DFT results

When W2MoSe6 (P-6m2) is calculated with rev-vdW-DF2, the volume is 21.2 Å3/atom.
We ran rMS-RPBEl on SrLa2Nb2O9 (No. 139) and found that its electron effective mass is 0.43 m₀.
When Cd2SeTe (No. 156) is calculated with MACE-MPA-0 (machine-learned potential), the second-order elastic constant C44 is 10.48 GPa, the polycrystalline Poisson's ratio ν (Hill average) is 0.343, the polycrystalline longitudinal sound velocity is 3.143 km s⁻¹, the transverse acoustic velocity v_T in polycrystalline form is 1.537 km s⁻¹ and the Debye temperature from elastic constants is 159.4 K.
When K3Na2AuO2Te (No. 115) (-1% biaxial strain in the (001) plane) is calculated with DFT-LDA, the volume is 24.5 Å3/atom.
We ran r²SCAN on NiRh7Pd2 (No. 5) and found that its magnetic moment per atom is 0.29 μB/atom.
When Mo6PtNi2 (No. 164) is calculated with HSE, the calculated band-gap energy is 0.00 eV.
When Te2Se (No. 160) (at 1 GPa) is calculated with r2SCAN+D3(BJ), the volume is 29.8 Å3/atom.
We ran PET-OMAD-S (machine-learned potential) on inverse perovskite Ti3AlN (-3% biaxial strain in the (111) plane) and found that its elastic strain energy is 18.44 meV per atom and its average in-plane normal stress (+ tensile, − compressive) is -7.668 GPa.
We ran HSE on CrTaNbN3 (No. 156) and found that its largest local magnetic moment (spin contribution) is 2.559 μ_B.
We ran rev-vdW-DF2 on PbZnTe2 (Amm2) (remark: doubtful) and found that its mean Fermi speed is 4.860 10⁵ m/s.
We ran GGA-PBEsol on U3As4 (No. 220) and found that its DOS within ~0.4 eV of E_F is 2.102 states/eV per atom, its spin polarisation near the Fermi level is 74.81 % and its largest local magnetic moment (spin contribution) is 1.716 μ_B. When it is measured, the ordered moment is 1.82 μB (Th3P4 type, for U, net moment along [111]).
When fluorite calcium fluoride (-0.5% uniaxial strain along [111]) is calculated with r²SCAN, the volume is 13.4 Å3/atom. Experiment gives unstrained CaF2 (Fm-3m) a volume of 13.59 Å³/atom (diffraction).
We ran GGA-PBEsol on Ca2Co2SiN (Immm) and found that its enthalpy of formation is -0.70 eV atom⁻¹.
When ZnIrBr6 (No. 148) is calculated with GGA-PBEsol, the DOS within ~0.4 eV of E_F is 0.533 states/eV per atom.
We ran DFT-LDA on NbPtS4 (P2/m) (remark: doubtful: it includes the strain energy of another functional's geometry) and found that its enthalpy of formation is -0.69 eV atom⁻¹.
We ran GGA-PBEsol on Cd2Zn2SeTe3 (P3m1) and found that its calculated minimum direct band gap is 0.184 eV.